Experiment gives C10H8 (P21/c) at ambient pressure a band gap of 5.0 eV (lower end of the quoted range of measured gaps). According to B3PW91, naphthalene (C10H8) (under 1 GPa) has a calculated direct gap Eg,dir of 4.312 eV.
According to TPSSh, AgC2N3 [Cmcm] (+2% uniaxial strain along [001]) has a calculated direct gap Eg,dir of 4.082 eV.
According to r2SCAN+rVV10, ordered Cd0.2Mg0.8Se0.6Te0.4 [#8] has a calculated direct gap Eg,dir of 2.215 eV.
At the GW (G₀W₀@r2SCAN) level, C10H8BrN3O2 [#11] ((001) plane strained biaxially by -2%) shows a calculated direct gap Eg,dir of 4.802 eV.